Ba2PtCu (R3m), -1.5% biaxial strain in the (0001) plane | HISS | DOS near EF (about ±0.2 eV): 0.757 states/eV per atom | Fermi-surface average of vF: 3.854 10⁵ m/s | energy difference ΔE with respect to the unstrained lattice: 4.266 meV per atom | direction-averaged in-plane stress σip (positive for tension): -1.185 GPa
PtV2S6 (C2/m), +2% uniaxial strain along [010] | HSE06+D3(BJ) | DOS near EF (about ±0.2 eV): 0.144 states/eV per atom
Fe2Ir5Ni2Si (P4/mmm) | OFR2 | DOS near EF (about ±0.2 eV): 1.144 states/eV per atom
MgTaCo2 (Fm-3m), on the lattice of MgTaRu2 | HSEsol (remark: doubtful: the cells may be in different spin or electronic states, so their differences needn't come from the stated change) | DOS near EF (about ±0.2 eV): 0.565 states/eV per atom | spin polarization near the Fermi level: 3.68 %
SrSiS3 (Pm-3m) | vdW-DF2 | DOS near EF (about ±0.2 eV): 0.512 states/eV per atom | isotropic shear modulus μ (Hill approximation): 30.45 GPa | aggregate Young's modulus Y (VRH): 76.78 GPa | C11: 90.41 GPa | C12: 35.03 GPa | C44: 32.44 GPa
VHf2SSe5 (Cm) | MS-PBEl | DOS near EF (about ±0.2 eV): 0.280 states/eV per atom | spin polarization near the Fermi level: 68.28 % | largest on-site spin moment: 1.340 Bohr magnetons
Ba2Ag4Sn3P (P-4m2) | PBEsol | DOS near EF (about ±0.2 eV): 0.426 states/eV per atom
MnTe (P63/mmc) | PBEsol (remark: not the ground state) | DOS near EF (about ±0.2 eV): 0.994 states/eV per atom | Fermi-surface average of vF: 3.417 10⁵ m/s | spin polarization near the Fermi level: -34.59 % | isotropic shear modulus μ (Hill approximation): 29.87 GPa | aggregate Young's modulus Y (VRH): 73.30 GPa | C11: 85.34 GPa; vs measured: MnTe (F-43m): Young's modulus 34 GPa (film, nanoindentation on the)
TiMoRuCo3 (R3m) | r2SCAN | DOS near EF (about ±0.2 eV): 1.492 states/eV per atom
Y4SnWS2 (P2/m) | HSE03 | DOS near EF (about ±0.2 eV): 0.455 states/eV per atom
Tl2AgSb (Amm2) | r2SCAN | DOS near EF (about ±0.2 eV): 0.305 states/eV per atom | Fermi-surface average of vF: 7.967 10⁵ m/s
Fe3CoSi4 (R3), +3.6% biaxial strain in the (0001) plane | OFR2 | DOS near EF (about ±0.2 eV): 0.551 states/eV per atom | spin polarization near the Fermi level: -60.11 % | largest on-site spin moment: 1.028 Bohr magnetons
alpha-Ta2C | vdW-DF3-opt2 | DOS near EF (about ±0.2 eV): 0.241 states/eV per atom | Fermi-surface average of vF: 4.494 10⁵ m/s
NiAs-type CrTe (P63/mmc) | HSE06 | DOS near EF (about ±0.2 eV): 0.229 states/eV per atom | spin polarization near the Fermi level: 87.41 % | largest on-site spin moment: 3.870 Bohr magnetons; vs measured: ordered moment 2.45 μB (NiAs type, for Cr)
MnPt7Si2 (I4/mmm), -1% uniaxial strain along [001] | SOGGA | DOS near EF (about ±0.2 eV): 0.444 states/eV per atom | spin polarization near the Fermi level: 10.56 % | largest on-site spin moment: 3.751 Bohr magnetons
ZnY2Pd3 (P4/mmm), -1% biaxial strain in the (001) plane | PBEsol (remark: doubtful: the k-mesh, or the interpolation on it, may be too coarse) | DOS near EF (about ±0.2 eV): 0.503 states/eV per atom | energy difference ΔE with respect to the unstrained lattice: 2.296 meV per atom | direction-averaged in-plane stress σip (positive for tension): -1.163 GPa
Sc2TeN (P4/mmm) | rSCAN | DOS near EF (about ±0.2 eV): 0.354 states/eV per atom | Fermi-surface average of vF: 6.165 10⁵ m/s
U2Mo (I4/mmm) | optPBE-vdW | DOS near EF (about ±0.2 eV): 2.476 states/eV per atom | Fermi-surface average of vF: 1.994 10⁵ m/s
MnRuZn4 (Immm) | LDA (remark: not the ground state) | DOS near EF (about ±0.2 eV): 0.422 states/eV per atom | spin polarization near the Fermi level: -16.52 % | largest on-site spin moment: 3.353 Bohr magnetons
Fe3Cu4 (R3), +3% biaxial strain in the (10-10) plane | HSE06 | DOS near EF (about ±0.2 eV): 0.294 states/eV per atom | spin polarization near the Fermi level: -27.84 % | largest on-site spin moment: 3.200 Bohr magnetons
Sn2GePb (P-6m2), -1.6% biaxial strain in the (10-10) plane | PBEsol | DOS near EF (about ±0.2 eV): 0.194 states/eV per atom | energy difference ΔE with respect to the unstrained lattice: 4.315 meV per atom | direction-averaged in-plane stress σip (positive for tension): -1.236 GPa
Sc2Au2Cd3 (R-3m), -1.2% biaxial strain in the (0001) plane | AM05 | DOS near EF (about ±0.2 eV): 0.475 states/eV per atom
V2W2Mo3 (C2/m) | PBEsol+SOC | DOS near EF (about ±0.2 eV): 0.521 states/eV per atom
Hf5Cd3 (P4/mmm) | N12 | DOS near EF (about ±0.2 eV): 0.674 states/eV per atom
ordered LuW0.5Mo0.5 (P4mm), -3% biaxial strain in the (100) plane, other dimensions held | r2SCAN | DOS near EF (about ±0.2 eV): 0.716 states/eV per atom | Fermi-surface average of vF: 3.754 10⁵ m/s | direction-averaged in-plane stress σip (positive for tension): -7.728 GPa
CoNi2Ga3 (P4/mmm) | r2SCAN | DOS near EF (about ±0.2 eV): 0.485 states/eV per atom | isotropic shear modulus μ (Hill approximation): 57.34 GPa | aggregate Young's modulus Y (VRH): 155.8 GPa | C11: 233.0 GPa | C12: 149.8 GPa | C13: 172.2 GPa
NbS (P4/nmm) | vdW-DF3-opt2 | DOS near EF (about ±0.2 eV): 0.670 states/eV per atom
ZnInPO (Pmc21) | v2-sregTM | DOS near EF (about ±0.2 eV): 0.059 states/eV per atom
Mn2FeGe (P4/mmm) | rMS-RPBEl | DOS near EF (about ±0.2 eV): 0.427 states/eV per atom | Fermi-surface average of vF: 2.695 10⁵ m/s | spin polarization near the Fermi level: -39.64 % | largest on-site spin moment: 2.230 Bohr magnetons
Mg4RhCu2Ag (R-3m) | PBEsol | DOS near EF (about ±0.2 eV): 0.365 states/eV per atom
V4NbCN4 (R3m) | BEEF-vdW | DOS near EF (about ±0.2 eV): 0.687 states/eV per atom
Hf2Zr2NbN5 (R-3m), on the lattice of Hf2Ti2NbN5 | HSE06 (remark: doubtful) | DOS near EF (about ±0.2 eV): 0.246 states/eV per atom